crystal	symmetry	system	lab value	functional	average volume per atom [A^3/atom]
AgAsO₂	#11	-	-	DFT-PBEsol	14
ordered Ta₁.₅Nb₁.₅Ir	#155	-	-	DFT-PBEsol	17
Cu₃Si	#194	-	-	DFT-r2SCAN	12
MgCd2Hg2S5	Imm2	-	-	DFT (LDA)	24
Ag₂CuPS₄	#82	-	-	PET-OMAD-S (machine-learned potential)	19
Pd₂In₃	#164	-	-	DFT (LDA)	19
ScMo₅	#12	biaxially strained by -0.75% in the (001) plane	-	HSEsol	16
Sn₆SiC	#156	biaxially strained by +1.5% in the (0001) plane	-	DFT (LDA)	27
FrK₃Br₄	#65	-	-	DFT-HSE06	41
purple plague (AuAl2)	Fm-3m	-1% biaxial strain in the (111) plane	unstrained AuAl2 (Fm-3m): volume = 18.00 Å³/atom (diffraction)	PET-OMat-S (machine-learned potential)	18
BaZnOS	Cmcm	-	volume = 19.47 Å³/atom (240 K, diffraction)	DFT-r2SCAN	20
ordered Hf₀.₅Zr₀.₅O₂	#65	-	-	PET-OMAD-S (machine-learned potential)	13